DFT results

compound, space group, case, method, result, measured
KAuCl2, C2/m, -, hybrid DFT (HSE06), calculated smallest direct gap 5.229 eV, -
CaAuSb(10-10) slab, "P63mc, hexagonal", 8.1-Å-thick slab, DFT (r2SCAN), calculated smallest direct gap 0.563 eV, -
Hg3Zn2Te5, Imm2, -, HSE12s, calculated smallest direct gap 0.774 eV, -
ordered W0.5Mo0.5S2, "Pc, monoclinic", -, HSE06+D3, calculated smallest direct gap 2.167 eV; hole mass (harmonic mean over directions) 0.689 m_e, "W0.5Mo0.5S2 (alloy, 2H, P63/mmc): smallest direct gap = 1.94 eV (80 K, reflectance spectroscopy)"
Ta2W2O11, R-3m, "sheet, 2 layers", DFT-PBEsol, calculated smallest direct gap 2.879 eV, -
Cs2PbF2Cl2(100) slab, "I4/mmm, tetragonal", 9.7-Å-thick slab, DFT (LDA), calculated smallest direct gap 3.597 eV, -
Sr2HfTe4(010) slab, "Pbam, orthorhombic", 6.6-Å-thick slab, hybrid DFT (HSE06), calculated smallest direct gap 1.370 eV, -
Ruddlesden-Popper Ba2ZrO4(100) slab, -, 6.3-Å-thick slab, hybrid DFT (HSE06), calculated smallest direct gap 3.498 eV, -